Simulation summary

Cd<sub>5</sub>HgS<sub>3</sub>Te<sub>3</sub> (space group No. 156) was studied in Stillinger-Weber (force field) (remark: without LO-TO splitting), where its highest-frequency Γ mode without LO–TO splitting equals 347 cm⁻¹. In the lab, NiCO3 (R-3c) shows a volume of 8.98 Å³/atom (diffraction). calcite-type NiCO<sub>3</sub> was studied in PBE+U (remark: not the ground state), where its average volume per atom equals 9 Å³/atom. Within AM05, AuSbAsBr (space group No. 160) (lattice fixed to that of AuSbAsI) is found to have a calculated electronic band gap of 0.0 eV. Within DFT-r2SCAN, SnWS<sub>2</sub>Se<sub>2</sub> (space group No. 156) (remark: doubtful: it includes the strain energy of another functional's geometry) is found to have an enthalpy of formation of -0.3 eV per atom.